Computed values

Compound & Symmetry & System & Theory & Remark & Result & measured \\
\hline
magnesium bromide (MgBr₂) & No. 164 & - & r²SCAN+rVV10 & - & formation enthalpy -1.71 eV atom⁻¹ & formation enthalpy = -524.2 kJ/mol (powder, 298 K, solution calorimetry) \\
Ti₃Sn intermetallic & No. 63 & non-spin-polarized & DFT (PBE) & - & cell volume per atom 18.1 Å3/atom & - \\
lithium nickel manganese oxide (LiNi₂MnO₄) & No. 13 & - & r²SCAN+U & - & formation enthalpy -1.65 eV atom⁻¹ & - \\
cesium magnesium hydride (Cs₂MgH₄) & No. 139 & - & derived from G0W0 with the Bethe-Salpeter equation (from r²SCAN) & - & calculated abs(Eg,opt − 3.1 eV) 1.51 eV & - \\
zinc manganese oxide (Zn₇Mn₂O₉) & No. 157 & - & r²SCAN+U & - & formation enthalpy -1.75 eV atom⁻¹ & - \\
cadmium manganese bromide (Cd₂MnBr₆) & No. 162 & - & r²SCAN+rVV10 & - & ρ 5.00 g cm⁻³; energy relative to the most stable decomposition products 3 meV/atom; cohesive energy 2.77 eV atom⁻¹ & - \\
Mg₄Ni₆SiP & No. 166 & - & r2SCAN meta-GGA & - & bulk modulus B 142 GPa; G 83 GPa; E-modulus 209 GPa & - \\
lead tungsten oxide (Pb₂WO₅) & No. 99 & - & vdW-DF-cx & - & cell volume per atom 17.5 Å3/atom & - \\
cubic CsGeI3 & Pm-3m & - & r²SCAN+rVV10 & - & cell volume per atom 40.6 Å3/atom & CsGeI3 (R3m): volume = 42.79 Å³/atom (293 K, diffraction) \\
Ca2MnTcO6 & P21/m & - & r²SCAN+U & the magnetic order is undecided & magnetic moment 0.32 μB per atom & - \\
SrCa₂Ge₂O₇ & No. 139 & - & r²SCANh & - & cell volume per atom 11.3 Å3/atom & - \\
rubidium lead tantalum oxide (Rb₂PbTa₂O₇) & No. 139 & - & r2SCAN meta-GGA & - & incompressibility 98 GPa & - \\
Cu2MgO4 & C2/c & - & DFT-LDA & - & formation enthalpy -1.33 eV atom⁻¹ & - \\
Li₄MnO₄F & No. 82 & transition: Curie & r²SCAN+rVV10 fit to orders, Monte Carlo & - & Curie temperature TC by total-energy mapping 12 K & - \\
Ti₂RhIrBi₂ intermetallic & No. 122 & - & HSE06 hybrid DFT & - & calculated minimum vertical gap between the valence and conduction bands 1.45 eV & - \\
lithium ytterbium oxide (Li₂Yb₈O₉) & No. 166 & - & r2SCAN meta-GGA & - & formation enthalpy -2.97 eV atom⁻¹ & - \\